{"formula": "MoPd3", "sg": "P63/mmc", "xc": "OFR2", "density of states within about 0.2 eV of the Fermi level [states/eV per atom]": 0.890}
{"formula": "SrAuCuGe2", "sg": "I-4m2", "xc": "HSE06", "remark": "without LO-TO splitting", "highest zone-center phonon [cm⁻¹]": 222}
{"formula": "Ta₄Nb₃ intermetallic", "sg": "P6/mmm, #191", "case": "-3.6% (0001) biaxial strain", "xc": "MACE-MPA-0 (machine-learned potential)", "remark": "without LO-TO splitting", "highest zone-center phonon [cm⁻¹]": 378}
{"formula": "niobium vanadium oxide (NbV₃O₁₀)", "sg": "Pm, #6", "xc": "rVV10", "volume [Å³ per atom]": 12.0}
{"formula": "BePb2S3", "sg": "Immm", "xc": "HSE06", "volume [Å³ per atom]": 21.7}
{"formula": "In2Al3As5", "sg": "I-4m2", "case": "at 3 GPa", "xc": "HSE06", "change in volume [%]": -3.947}
{"formula": "MgMn3AuSn", "sg": "R3m", "xc": "HSE06", "remark": "not the ground state; doubtful", "density of states within about 0.4 eV of the Fermi level [states/eV per atom]": 0.565}
{"formula": "In₂SnGeBi₂", "sg": "Pm, #6", "xc": "SOGGA11", "density of states within about 0.4 eV of the Fermi level [states/eV per atom]": 0.552, "energy of mixing from InSnBi and InGeBi in the I4mm structure [meV/atom]": 16.69}
{"formula": "Ti₃AuZn₂ intermetallic", "sg": "P4mm, #99", "xc": "PBEsol", "volume [Å³ per atom]": 15.5}
{"formula": "h-BN", "sg": "P6₃/mmc, #194", "case": "uniaxial ε_[112̄0] = +1%, ε⊥ = 0", "xc": "GFN1-xTB (tight binding)", "remark": "without LO-TO splitting", "highest zone-center phonon [cm⁻¹]": 1232, "experiment": "unstrained BN (hexagonal, AA' stacking, P63/mmc): highest zone-centre phonon 1367 cm⁻¹ (infrared spectroscopy)"}
{"formula": "SrPdF6", "sg": "Fm-3m", "xc": "PBEsol", "volume [Å³ per atom]": 19.6}
{"formula": "In₂Si₂O₇", "sg": "P2₁/c, #14", "xc": "HSE06", "formation energy [eV per atom]": -2.35}
{"formula": "L12 AuNi₃", "xc": "PBEsol", "formation energy [eV per atom]": 0.09}
{"formula": "InB4P3As2", "sg": "I-4m2", "xc": "vdW-DF3-opt1", "density of states within about 0.2 eV of the Fermi level [states/eV per atom]": 0.261}
{"formula": "wurtzite ZnO", "xc": "r²SCAN", "volume [Å³ per atom]": 11.9, "experiment": "volume 11.90 Å³/atom (298 K, diffraction)"}
{"formula": "TiSnS₂Te₂", "sg": "P3m1, #156", "xc": "rVV10", "remark": "without LO-TO splitting", "highest zone-center phonon [cm⁻¹]": 302}
{"formula": "Fe₂CuAl₃ intermetallic", "sg": "P4/mmm, #123", "case": "+1.5% strain applied along the [110] axis", "xc": "HSE06", "remark": "doubtful: a missing or small moment may come from starting with too little spin, or none", "largest spin moment on one atom [μB]": 0.002}
{"formula": "LiCuGa2Se4", "sg": "I-4", "case": "+1.5% uniaxial strain along [110]", "xc": "HISS", "calculated band gap [eV]": 2.53}
{"formula": "Lu₂TeSeH₂", "sg": "P6̄m2, #187", "case": "1/1 SL", "xc": "PET-OMat-S (machine-learned potential)", "bulk modulus [GPa]": 71}
{"formula": "Rb₂Sb₂SSe₃", "sg": "P1, #1", "xc": "PBEsol", "bulk modulus [GPa]": 14}
{"formula": "MgZnS2", "sg": "P3m1", "case": "+2% uniaxial strain along [1-100]", "xc": "PET-MAD-S 1.6 (machine-learned potential)", "energy relative to the unstrained cell [meV/atom]": 1.767, "uniaxial stress, positive in tension [GPa]": 1.396}
{"formula": "rubidium mercury zinc fluoride (Rb₂HgZnF₆)", "sg": "Fm3̄m, #225", "xc": "PET-MAD-S 1.6 (machine-learned potential)", "volume [Å³ per atom]": 16.0}
{"formula": "CdHg3Se4", "sg": "R3m", "case": "at 0.5 GPa", "xc": "Stillinger-Weber (force field)", "volume [Å³ per atom]": 27.8}
{"formula": "indium tantalum niobium oxide (In₂TaNbO₈)", "sg": "P2, #3", "case": "+0.75% (010) biaxial strain", "xc": "PBEsol", "energy relative to the unstrained cell [meV/atom]": 1.172, "mean in-plane stress, positive in tension [GPa]": 2.082}
{"formula": "ordered Al₂Se₁.₅S₁.₅", "sg": "Cm, #8", "case": "-1% strain applied along the [001] axis", "xc": "rVV10", "calculated smallest direct gap [eV]": 1.635}
{"formula": "scandium hafnium nitride (Sc₂HfN₃)", "sg": "Immm, #71", "xc": "r²SCAN", "volume [Å³ per atom]": 11.4}
{"formula": "SiO₂", "sg": "C2, #5", "case": "-1.5% strain applied along the [100] axis", "xc": "non-SCC DFTB (tight binding)", "energy relative to the unstrained cell [meV/atom]": 0.664, "uniaxial stress, positive in tension [GPa]": -0.853}
{"formula": "ZrSnPtS6", "sg": "P3m1", "xc": "r2SCAN+rVV10", "lattice constant a [Å]": 3.622, "lattice constant c [Å]": 17.01, "density [g/cm³]": 5.135, "mean distance to the nearest neighbour [Å]": 2.507}
{"formula": "calcium zinc germanide (CaZnGe₂)", "sg": "R3̄m, #166", "xc": "LDA", "formation energy [eV per atom]": -0.27}
{"formula": "HfTi2Fe6Sn3", "sg": "Immm", "xc": "PET-OMat-S (machine-learned potential)", "shear modulus (Hill average) [GPa]": 103.5, "Young's modulus (Hill average) [GPa]": 259.5, "highest zone-centre vibration of the computed cell [cm⁻¹]": 277.7, "energy of mixing from TiFe2Sn and HfFe2Sn in the Fm-3m structure [meV/atom]": 5.274, "Poisson's ratio (Hill average)": 0.254, "longitudinal speed of sound in a polycrystal [km/s]": 5.768}
{"formula": "barium bismuth oxide (BaBiO₃)", "sg": "R3, #146", "xc": "PBEsol", "remark": "without LO-TO splitting", "highest zone-center phonon [cm⁻¹]": 536, "experiment": "BaBiO3 (breathing-distorted perovskite, C2/m): highest zone-centre phonon 565 cm⁻¹ (Raman scattering)"}
{"formula": "magnesium aluminum boride (MgAl₂B₆)", "sg": "P6/mmm, #191", "xc": "PET-OMat-S (machine-learned potential)", "shear modulus (Hill average) [GPa]": 122.2, "Young's modulus (Hill average) [GPa]": 301.6, "elastic constant C11 [GPa]": 556.8, "elastic constant C12 [GPa]": 105.1, "elastic constant C13 [GPa]": -1.65, "elastic constant C33 [GPa]": 421.6}